DFT results

According to r2SCAN meta-GGA, a 2D sheet of GeBi₂Te₄ has a conduction band minimum below the vacuum level of 4.05 eV.
According to PET-OMat-S (machine-learned potential), orthorhombic K₂PtSeS in Pmmm (-1.6% biaxial strain parallel to (001)) has an energy difference ΔE with respect to the unstrained lattice of 4.072 meV per atom and a direction-averaged in-plane stress σ_ip (positive for tension) of -1.570 GPa.
At the rev-vdW-DF2 level, h-BN shows a lowest zone-centre optic mode frequency (negative when imaginary) of 36.09 cm^-1.
At the DFT (PBEsol) level, orthorhombic PbTiCSn in Pmm2 (at 1 GPa) (remark: doubtful) shows a mean Fermi speed of 3.969 10⁵ m/s.
According to DFT (PBE), Pb3HfZr2O9 in Cmmm has an E_f of -2.49 eV/atom.
At the DFT (PBEsol) level, orthorhombic CuVSSe in Pmm2 (+1% biaxial strain parallel to (001)) shows a cell length a of 3.895 Å, a b of 3.901 Å, a lattice constant c of 5.169 Å, a mass per unit volume of 4.769 g/cm³, an average distance from each atom to its closest neighbor of 2.297 Å and a shortest Se–X distance (X in the first shell) of 2.414 Å.
At the RPBE level, wurtzite InAs (remark: doubtful) shows a G_H of 23.66 GPa, a polycrystalline Young's modulus (Hill) of 60.31 GPa, a C11 of 78.73 GPa, a C12 of 32.59 GPa, a C13 of 21.74 GPa and a C33 of 91.99 GPa. As measured, InAs (F-43m) has a shear modulus of 28 GPa and a Young's modulus of 74 GPa.
At the DFT (PBEsol) level, monoclinic Ag₂Cu₃Al₅ in C2/m (+2.25% shear deformation between [001] and [010]) shows an average distance from each atom to its closest neighbor of 2.480 Å, a shortest Ag–X distance (X in the first shell) of 2.657 Å and a d_max from Ag to its first coordination shell of 2.782 Å.
According to SevenNet-0 (machine-learned potential), tetragonal Pb₂ZrNbO₆ in P4/mmm has a bulk modulus of 160 GPa.
At the PET-MAD-S 1.6 (machine-learned potential) level, rhombohedral HfSiC₂ in R3m (with the lattice vectors of TiSiC₂) shows a lowest zone-centre optic mode frequency (negative when imaginary) of 128.4 cm^-1.
According to HSE06 hybrid DFT, a 2D sheet of Sb₄S₃Se₃ has a computed direct gap E_g,dir of 1.797 eV.
At the DFT (PBE) level, KZnP in P63/mmc (+1% biaxial strain in the (0001) plane) shows a volume of 25.1 Å³/atom. When unstrained KZnP (P63/mmc) is measured, the volume is 24.48 Å³/atom (diffraction).
According to PBE+D4, hexagonal InTe in P6̄m2 (-0.75% biaxial strain parallel to (0001)) has a CBM effective mass of 0.06 m0. Experiment gives unstrained InTe (tetragonal, I4/mcm) an electron mass of 0.09 m_e.
At the r2SCAN meta-GGA level, beta-LiAl in Fd-3m shows a bulk modulus of 49 GPa.
According to DFT (PBEsol), orthorhombic GaInZr₂N₄ in Cmmm has a volume of 11.8 Å³/atom.
According to DFT (PBEsol), tetragonal Sr₂ZrTiO₆ in I4/m (at 1.5 GPa) has a volume of 12.6 Å³/atom.